First-principles data

Cu3(AsO4)2 (P-1) by r²SCAN+rVV10 -> mean atomic volume 12 A^3/atom; vs expt.: Cu3(AsO4)2 (P21/c): volume = 11.37 Å³/atom (diffraction)
NiFeAl2S5 (No. 160) by r²SCAN+rVV10 -> mean atomic volume 17 A^3/atom
YScF6 (No. 31) by r2SCAN -> mean atomic volume 11 A^3/atom
YMgScZrO6 (No. 146) by r2SCAN -> mean atomic volume 12 A^3/atom
Nb5Si2 (No. 11) by r2SCAN -> mean atomic volume 17 A^3/atom
YSi5 (P3) by r2SCAN -> mean atomic volume 21 A^3/atom
Pt3Ge2 (No. 63) by r2SCAN -> mean atomic volume 16 A^3/atom; vs expt.: Pt3Ge2 (Pnma): volume = 15.83 Å³/atom (diffraction)
CaFe8As24 (No. 200), nonmagnetic calculation by r2SCAN -> mean atomic volume 17 A^3/atom
Al3CO2 (P21/c) by r2SCAN -> mean atomic volume 13 A^3/atom
Zr3Co (No. 63) by r2SCAN -> mean atomic volume 20 A^3/atom; vs expt.: volume = 19.83 Å³/atom (diffraction)
Ca3La2N4 (No. 8) by r2SCAN -> mean atomic volume 19 A^3/atom
Cu6B12O25 (No. 5) by r²SCAN+U -> mean atomic volume 9 A^3/atom